First-principles data

With DFT (r2SCAN), we obtain for MnMo7 (P4/mmm) (+0.8% biaxial strain in the (100) plane) an electronic density of states near the Fermi level (within about 0.2 eV) of 0.657 states/eV per atom, a spin polarization around the Fermi energy of 22.74 % and a max. atomic spin moment ms of 2.975 Bohr magnetons. With AM05, we obtain for Ti5In (Cmmm) (+1.5% uniaxial strain along [010]) an electronic density of states near the Fermi level (within about 0.2 eV) of 1.375 states/eV per atom. With DFT (r2SCAN), we obtain for Hf3VFe4 (P4/mmm) (remark: doubtful) an electronic density of states near the Fermi level (within about 0.2 eV) of 0.595 states/eV per atom, a spin polarization around the Fermi energy of 12.84 %, a polycrystalline shear modulus in the Voigt-Reuss-Hill approximation of 70.01 GPa, a modulus of elasticity (Hill average) of 176.7 GPa, an elastic constant C11 of 224.9 GPa and an elastic constant C12 of 47.54 GPa. Calculations on Ti3Fe4Ga (P4/mmm) with WC (remark: doubtful) yield an electronic density of states near the Fermi level (within about 0.2 eV) of 0.601 states/eV per atom. Calculations on CsCd4Bi3 (P4/mmm) (fixed RbCd4Bi3 cell) with DFT (r2SCAN) yield an electronic density of states near the Fermi level (within about 0.2 eV) of 0.113 states/eV per atom. With DFT-PBEsol, we obtain for MnPt7 (I4/mmm) (uniaxially strained by +1.5% along [110], zero transverse strain) an electronic density of states near the Fermi level (within about 0.2 eV) of 1.152 states/eV per atom, a spin polarization around the Fermi energy of 22.28 %, a max. atomic spin moment ms of 3.672 Bohr magnetons, a ΔE vs. the undeformed cell of 3.810 meV per atom and a longitudinal stress in uniaxial tension (+) or compression (−) of 5.559 GPa. Experiment gives Ni0.5Pt0.5 (alloy, Fm-3m) an ordered moment of 0.28 μB (for Ni, magnetic diffuse neutron scattering). Calculations on CuAu-type NiPt with v2-sregTM yield an electronic density of states near the Fermi level (within about 0.2 eV) of 1.044 states/eV per atom, an average electron speed at the Fermi level of 3.973 10⁵ m/s, a spin polarization around the Fermi energy of -52.32 % and a max. atomic spin moment ms of 0.762 Bohr magnetons. Calculations on CdIrLi2 (I4/mmm) with DFT-PBEsol (remark: doubtful) yield an electronic density of states near the Fermi level (within about 0.2 eV) of 0.399 states/eV per atom and an average electron speed at the Fermi level of 5.524 10⁵ m/s. With r²SCAN+SOC, we obtain for Sr2CoO3H (Immm) (remark: doubtful) an electronic density of states near the Fermi level (within about 0.2 eV) of 0.218 states/eV per atom, a max. atomic spin moment ms of 1.735 Bohr magnetons and a maximum on-site orbital magnetic moment (absolute value) of 0.088 Bohr magnetons. With WC, we obtain for TaZnGa2 (P4/mmm) (fixed TaZnAl2 cell) an electronic density of states near the Fermi level (within about 0.2 eV) of 0.496 states/eV per atom. Calculations on trinickel tetrasulfide (R-3m) with rev-vdW-DF2 yield an electronic density of states near the Fermi level (within about 0.2 eV) of 0.418 states/eV per atom. With DFT (r2SCAN), we obtain for 211 MAX phase Nb2AlC (+1.2% [11-20] uniaxial strain) an electronic density of states near the Fermi level (within about 0.2 eV) of 0.374 states/eV per atom, a ΔE vs. the undeformed cell of 1.782 meV per atom and a longitudinal stress in uniaxial tension (+) or compression (−) of 3.135 GPa. Calculations on ZrW2MoSi4 (C2/m) with hybrid DFT (HSE06) yield an electronic density of states near the Fermi level (within about 0.2 eV) of 0.302 states/eV per atom. Calculations on AuInO2 (R-3m) with DFT (LDA) yield an electronic density of states near the Fermi level (within about 0.2 eV) of 0.147 states/eV per atom. With DFT (LDA), we obtain for titanium monoselenide (P63/mmc) an electronic density of states near the Fermi level (within about 0.2 eV) of 0.570 states/eV per atom. Calculations on MgZnGe (P63/mmc) with hybrid DFT (HSE06) (remark: doubtful) yield an electronic density of states near the Fermi level (within about 0.2 eV) of 0.125 states/eV per atom.